We ran r2SCAN+rVV10 on K3PoF [Pm-3m] and found that its E(VB) − E(VB−1) is 0.00 eV.

We ran r²SCAN on GaMg$_2$Ti [P4/mmm] and found that its principal EFG component V$_{zz}$ at the Mg site is 1.27 ×10²¹ V/m², its asymmetry parameter of the electric field gradient at Mg is 0.85, its Mg quadrupolar coupling constant C$_Q$ (absolute value) is 6.11 MHz, its maximum magnesium nuclear quadrupole resonance (NQR) frequency is 1.66 MHz, its principal EFG component V$_{zz}$ at the Ti site is -1.17 ×10²¹ V/m² and its asymmetry parameter of the electric field gradient at Ti is 0.00.

When BiCMg$_2$Sc [P4/mmm] is calculated with r²SCAN, the intraband plasma frequency is 2.16 eV, the √⟨v_F²⟩ is 5.95 ×10⁵ m/s, the bulk resistivity × electron mean free path is 65.2 ×10⁻¹⁶ Ω m², the plasma frequency along the direction where it is lowest is 1.66 eV, the largest intraband plasma frequency is 2.38 eV and the product of resistivity and electron mean free path along the most favourable axis is 55.2 ×10⁻¹⁶ Ω m².

When Cu$_2$F$_8$Ni [P2$_1$/c] is calculated with r2SCAN+U, the Ni quadrupolar coupling constant C$_Q$ (absolute value) is 9.70 MHz and the maximum nickel nuclear quadrupole resonance (NQR) frequency is 4.89 MHz.

We ran r2SCAN+rVV10 on CePu$_2$Rb$_3$Te$_6$ [C2/m] and found that its 5f-projected electron count per Pu site in the occupied bands is 5.3, its occupied Pu 5f band center relative to the valence band maximum is -1.01 eV, its 5s-projected electron count per Te site in the occupied bands is 1.7, its occupied Te 5s band center relative to the valence band maximum is -10.44 eV, its 5p-projected electron count per Te site in the occupied bands is 4.7 and its occupied Te 5p band center relative to the valence band maximum is -2.08 eV.

We ran r²SCAN on Al$_3$Fe$_2$La [P6/mmm] and found that its real permittivity ε′ at 633 nm is 0.86 and its imaginary permittivity ε″ at 633 nm is 21.

When Al$_2$Fe$_3$Ti [P4/mmm] is calculated with r²SCAN, the E$_{form}$ is -0.21 eV per atom.

We ran r²SCAN on CuGeSbZr [P4/nmm] and found that its Cu quadrupolar coupling constant C$_Q$ (absolute value) is 7.63 MHz, its maximum copper nuclear quadrupole resonance (NQR) frequency is 3.82 MHz, its principal EFG component V$_{zz}$ at the Ge site is -15.6 ×10²¹ V/m², its asymmetry parameter of the electric field gradient at Ge is 0.00, its Ge quadrupolar coupling constant C$_Q$ (absolute value) is 73.8 MHz and its maximum germanium nuclear quadrupole resonance (NQR) frequency is 12.3 MHz.

We ran HSE06 on Bi6ScNb3O18 [P1] and found that its calculated E$_g$ is 3.81 eV.

We ran r²SCAN on AgGaO$_4$Pd [Imma] and found that its distance to the convex hull is 46 meV atom⁻¹, its cohesive energy is 4.00 eV per atom and its crystal density is 6.95 g cm⁻³.

We ran r2SCAN+U+rVV10 on C$_2$H$_8$N$_2$O$_7$V$_2$Zn$_2$ [P2$_1$] and found that its calculated E$_g$ is 3.44 eV.

We ran r2SCAN+rVV10 on the Mössbauer hyperfine parameters of 121Sb in Sb$_2$Se [Cmm2] and found that its mean isomer shift δ with respect to InSb is -3.63 mm/s.

When Ag$_2$BaSe$_2$ [Pnma] is calculated with r2SCAN+rVV10, the distance to the convex hull is 0.0 meV atom⁻¹, the cohesive energy is 3.84 eV per atom and the crystal density is 6.67 g cm⁻³.

When Nb$_2$Ni [I4/mcm] is calculated with r²SCAN, the V/N is 15.6 Å^3/atom.

We ran r²SCAN on Al$_3$Au$_2$Ca$_2$Mg [Cm] and found that its V/N is 21.0 Å^3/atom.

When Tl4ZrS4 [P-1] is calculated with r2SCAN+rVV10, the K$_0$ is 28 GPa.

When CPtV$_3$ [Pm$\bar{3}$m] is calculated with r²SCAN, the 3d-projected electron count per V site in the occupied bands is 3.8, the V 3d-band center vs. E$_F$ (occupied states) is -2.24 eV, the 5d-projected electron count per Pt site in the occupied bands is 8.9, the Pt 5d-band center vs. E$_F$ (occupied states) is -3.74 eV, the 2p-projected electron count per C site in the occupied bands is 3.4 and the C 2p-band center vs. E$_F$ (occupied states) is -4.45 eV.

We ran HSE06 on Br$_9$Rb$_3$Sb$_2$ [P2$_1$/c] and found that its calculated E$_g$ is 2.75 eV. In the lab, Br9Rb3Sb2 (P-3m1) shows an optical gap of 2.48 eV (at an unstated temperature).

When FeAlO2Cl2 [No. 25] is calculated with HSE06, the calculated minimum vertical gap between the valence and conduction bands is 2.94 eV.

When Mn$_2$Na$_2$O$_6$Pd [C2/m] is calculated with r2SCAN+U, the V/N is 11.8 Å^3/atom.

When Al$_4$GaPt$_3$Y$_2$ [P$\bar{4}$m2] is calculated with r²SCAN, the principal EFG component V$_{zz}$ at the Y site is 5.17 ×10²¹ V/m², the asymmetry parameter of the electric field gradient at Y is 0.25, the principal EFG component V$_{zz}$ at the Ga site is -5.72 ×10²¹ V/m², the asymmetry parameter of the electric field gradient at Ga is 0.00, the Ga quadrupolar coupling constant C$_Q$ (absolute value) is 23.7 MHz and the maximum gallium nuclear quadrupole resonance (NQR) frequency is 11.8 MHz.

We ran r²SCAN on AlPd$_5$Sn [P4/mmm] and found that its ħω_p (intraband, unscreened) is 5.50 eV, its smallest principal Drude plasma energy ħω_p is 5.42 eV, its plasmonic quality factor −ε$_1$/ε$_2$ at 633 nm is 0.49, its absorptance averaged over the solar spectrum in the opaque limit is 35 %, its VLT (10 nm film) is 28 % and its energy width ΔE of the hyperbolic window is 0.00 eV.

We ran r²SCAN on BaAl2Si2O8 [P-3m1] and found that its d$_{NN}$(Si–O) is 1.59 Å, its d$_{NN}$(Al–O) is 1.71 Å and its d$_{NN}$(Ba–O) is 3.10 Å.

We ran r²SCAN on ScGa2Ge [P4/mmm] and found that its avg. Bader charge (Sc) is 1.45 e, its avg. Bader charge (Ga) is -0.32 e and its avg. Bader charge (Ge) is -0.80 e.